DFT results

Calculations on PdTe2 (P-3m1) with HSE06+D3(BJ) yield a C33 of 97.21 GPa, a C44 of 18.60 GPa, a Poisson's ratio from the Hill-averaged bulk and shear moduli of 0.357, a speed of sound (longitudinal, polycrystalline) of 3.641 km/s, an isotropic aggregate V$_{S}$ of 1.715 km/s and an elastic Debye temperature θ$_{D}$ of 202.6 K. As measured, PdTe2 (P-3m1) has a Debye temperature of 207 K (CdI2-type 1T, single crystal, calorimetric, specific heat).
With LDA, we obtain for B8 aluminum phosphide a C33 of 195.7 GPa, a C44 of 46.13 GPa, a Poisson's ratio from the Hill-averaged bulk and shear moduli of 0.304, a speed of sound (longitudinal, polycrystalline) of 7.686 km/s, an isotropic aggregate V$_{S}$ of 4.082 km/s and an elastic Debye temperature θ$_{D}$ of 542.7 K. When AlP (F-43m) is measured, the Debye temperature is 687 K (300 K).
Calculations on TiNbAl$_{2}$ (P4/mmm, no. 123) (1 + 1 superlattice) with BLYP yield a C33 of 172.6 GPa, a C44 of 90.06 GPa, a Poisson's ratio from the Hill-averaged bulk and shear moduli of 0.293, a speed of sound (longitudinal, polycrystalline) of 6.360 km/s, an isotropic aggregate V$_{S}$ of 3.440 km/s and an elastic Debye temperature θ$_{D}$ of 444.1 K.
With HSE06, we obtain for α-Ta2C (P-3m1) a C33 of 545.6 GPa, a C44 of 146.3 GPa, a Poisson's ratio from the Hill-averaged bulk and shear moduli of 0.267, a speed of sound (longitudinal, polycrystalline) of 5.685 km/s, an isotropic aggregate V$_{S}$ of 3.206 km/s and an elastic Debye temperature θ$_{D}$ of 443.4 K.
With r2SCAN, we obtain for MgTaAu$_{2}$ (P4/mmm, no. 123) a C33 of 161.0 GPa, a C44 of 86.93 GPa, a Poisson's ratio from the Hill-averaged bulk and shear moduli of 0.334, a speed of sound (longitudinal, polycrystalline) of 3.784 km/s, an isotropic aggregate V$_{S}$ of 1.891 km/s and an elastic Debye temperature θ$_{D}$ of 244.2 K.
With PBEsol, we obtain for Ni$_{2}$Zn$_{2}$Ge (P$\bar{3}$m1, no. 164) a C33 of 238.3 GPa, a C44 of 56.43 GPa, a Poisson's ratio from the Hill-averaged bulk and shear moduli of 0.313, a speed of sound (longitudinal, polycrystalline) of 5.261 km/s, an isotropic aggregate V$_{S}$ of 2.746 km/s and an elastic Debye temperature θ$_{D}$ of 385.9 K.
Calculations on Ca$_{2}$Ni$_{3}$CuSiGe (P3m1, no. 156) (1 + 1 superlattice) with PBEsol yield a C33 of 110.7 GPa, a C44 of 22.00 GPa, a highest phonon frequency at q = 0 for the cell used in the calculation of 361.9 cm-1, a Poisson's ratio from the Hill-averaged bulk and shear moduli of 0.271, a speed of sound (longitudinal, polycrystalline) of 5.220 km/s and an isotropic aggregate V$_{S}$ of 2.926 km/s.
Calculations on LaCoIn2Bi (P4/mmm) with HSE06 yield a C33 of 114.3 GPa, a C44 of 22.96 GPa, a Poisson's ratio from the Hill-averaged bulk and shear moduli of 0.328, a speed of sound (longitudinal, polycrystalline) of 3.503 km/s, an isotropic aggregate V$_{S}$ of 1.773 km/s and an elastic Debye temperature θ$_{D}$ of 201.1 K.
Calculations on MoCoIr$_{2}$ (P4/mmm, no. 123) with PBEsol yield a C33 of 535.1 GPa, a C44 of 211.5 GPa, a highest phonon frequency at q = 0 for the cell used in the calculation of 205.5 cm-1, a Poisson's ratio from the Hill-averaged bulk and shear moduli of 0.262, a speed of sound (longitudinal, polycrystalline) of 5.949 km/s and an isotropic aggregate V$_{S}$ of 3.381 km/s.
With PBEsol, we obtain for hexagonal magnesium diboride a C33 of 261.0 GPa, a C44 of 78.47 GPa, a Poisson's ratio from the Hill-averaged bulk and shear moduli of 0.179, a speed of sound (longitudinal, polycrystalline) of 10.91 km/s, an isotropic aggregate V$_{S}$ of 6.822 km/s and an elastic Debye temperature θ$_{D}$ of 1057 K. In the lab, MgB2 (P6/mmm) shows a Poisson's ratio of 0.181 (ceramic, resonant ultrasound spectroscopy) and a Debye temperature of 750 K (AlB2 type, calorimetric, specific heat).
Calculations on Ta$_{4}$W$_{2}$TiAl (P4/mmm, no. 123) (1 + 1 superlattice) with HSE06 yield a C33 of 277.4 GPa, a C44 of 79.15 GPa, a Poisson's ratio from the Hill-averaged bulk and shear moduli of 0.321, a speed of sound (longitudinal, polycrystalline) of 4.644 km/s, an isotropic aggregate V$_{S}$ of 2.384 km/s and an elastic Debye temperature θ$_{D}$ of 309.0 K.
With rVV10, we obtain for HfNbS$_{2}$Te$_{2}$ (P3m1, no. 156) a C33 of 46.11 GPa, a C44 of 11.90 GPa and a Poisson's ratio from the Hill-averaged bulk and shear moduli of 0.244.
Calculations on RbCs2Cu3P2 (R-3m) with PBEsol yield a C33 of 48.97 GPa, a C44 of 7.71 GPa, a highest phonon frequency at q = 0 for the cell used in the calculation of 361.2 cm-1, a Poisson's ratio from the Hill-averaged bulk and shear moduli of 0.382, a speed of sound (longitudinal, polycrystalline) of 2.650 km/s and an isotropic aggregate V$_{S}$ of 1.160 km/s.
Calculations on BaCa$_{2}$Mg (P4mm, no. 99) with HSE06 yield a C33 of 17.55 GPa, a C44 of 12.40 GPa, a Poisson's ratio from the Hill-averaged bulk and shear moduli of 0.303, a speed of sound (longitudinal, polycrystalline) of 3.317 km/s, an isotropic aggregate V$_{S}$ of 1.765 km/s and an elastic Debye temperature θ$_{D}$ of 167.3 K.
Calculations on wurtzite MgS (P63mc) with WC yield a C33 of 68.92 GPa, a C44 of 17.74 GPa, a Poisson's ratio from the Hill-averaged bulk and shear moduli of 0.363, a speed of sound (longitudinal, polycrystalline) of 6.200 km/s, an isotropic aggregate V$_{S}$ of 2.876 km/s and an elastic Debye temperature θ$_{D}$ of 338.3 K.
With r²SCAN+rVV10, we obtain for ZrWSe4 (R3m) (1 + 1 superlattice) a C33 of 43.63 GPa, a C44 of 11.03 GPa and a Poisson's ratio from the Hill-averaged bulk and shear moduli of 0.268.
Calculations on hcp Al (P63/mmc) with PBEsol yield a C33 of 123.5 GPa, a C44 of 14.77 GPa, a Poisson's ratio from the Hill-averaged bulk and shear moduli of 0.366, a speed of sound (longitudinal, polycrystalline) of 6.332 km/s, an isotropic aggregate V$_{S}$ of 2.908 km/s and an elastic Debye temperature θ$_{D}$ of 384.7 K. Experiment gives Al (Fm-3m) a Poisson's ratio of 0.34 (pure, soft), a longitudinal speed of sound of 6320 m/s (acoustic wave velocities) and a transverse speed of sound of 3.1 km/s (torsion wave in bar). Experiment gives Al (phase not stated) a Debye temperature of 428 K (mostly from low-temperature calorimetry).
With r²SCAN+D3(BJ), we obtain for 1T-PdSe2 (P-3m1) a C33 of 57.87 GPa, a C44 of 13.89 GPa and a Poisson's ratio from the Hill-averaged bulk and shear moduli of 0.328.
Calculations on NbW2Al (P4/mmm) with PBEsol yield a C33 of 251.2 GPa, a C44 of 144.6 GPa, a Poisson's ratio from the Hill-averaged bulk and shear moduli of 0.348, a speed of sound (longitudinal, polycrystalline) of 5.061 km/s, an isotropic aggregate V$_{S}$ of 2.441 km/s and an elastic Debye temperature θ$_{D}$ of 325.5 K.
Calculations on MgYCuP$_{2}$ (P3m1, no. 156) with r2SCAN yield a C33 of 107.6 GPa, a C44 of 49.38 GPa, a Poisson's ratio from the Hill-averaged bulk and shear moduli of 0.244, a speed of sound (longitudinal, polycrystalline) of 6.059 km/s, an isotropic aggregate V$_{S}$ of 3.526 km/s and an elastic Debye temperature θ$_{D}$ of 437.4 K.
Calculations on ordered HfRuSi$_{0.5}$Ge$_{0.5}$ (P$\bar{6}$m2, no. 187) (1 + 1 superlattice) with PBEsol yield a C33 of 289.0 GPa, a C44 of 55.18 GPa, a Poisson's ratio from the Hill-averaged bulk and shear moduli of 0.364, a speed of sound (longitudinal, polycrystalline) of 4.882 km/s, an isotropic aggregate V$_{S}$ of 2.258 km/s and an elastic Debye temperature θ$_{D}$ of 300.8 K.
With PBEsol, we obtain for Ba4PbP (P4/mmm) a C33 of 52.47 GPa, a C44 of 5.38 GPa, a highest phonon frequency at q = 0 for the cell used in the calculation of 177.8 cm-1, a Poisson's ratio from the Hill-averaged bulk and shear moduli of 0.328, a speed of sound (longitudinal, polycrystalline) of 2.682 km/s and an isotropic aggregate V$_{S}$ of 1.357 km/s.
With r2SCAN, we obtain for TiCo2Rh (P4/mmm) a C33 of 348.4 GPa, a C44 of 173.8 GPa, a highest phonon frequency at q = 0 for the cell used in the calculation of 265.2 cm-1, a Poisson's ratio from the Hill-averaged bulk and shear moduli of 0.275, a speed of sound (longitudinal, polycrystalline) of 6.681 km/s and an isotropic aggregate V$_{S}$ of 3.721 km/s.
With PBEsol, we obtain for InGaBiAs (P-4m2) (2 + 2 superlattice) a C33 of 69.43 GPa, a C44 of 23.89 GPa, a Poisson's ratio from the Hill-averaged bulk and shear moduli of 0.315, a speed of sound (longitudinal, polycrystalline) of 3.378 km/s, an isotropic aggregate V$_{S}$ of 1.755 km/s and an elastic Debye temperature θ$_{D}$ of 188.5 K.